1. V2OF5 (C2), -2.4% biaxial strain in the (001) plane: GGA-PBEsol density of states within about 0.2 eV of the Fermi level 0.545 states/eV per atom, spin polarisation near the Fermi level 100 %, energy relative to the unstrained cell 1.717 meV/atom, mean in-plane stress, positive in tension -0.836 GPa
2. FePtNi14 (Amm2), -1.5% biaxial strain in the (100) plane: MACE-MPA-0 (machine-learned potential) volume 11 Å³ per atom
3. indium monosulfide (InS), sheet: r2SCAN+D3(BJ) electron affinity 4.4 eV
4. Tl-2212 (Ba2CaCu2O8Tl2), at 8 GPa: r²SCAN volume 14 Å³ per atom; vs experiment: Ba2CaCu2O8Tl2 (I4/mmm) at ambient pressure: volume = 14.52 Å³/atom (diffraction)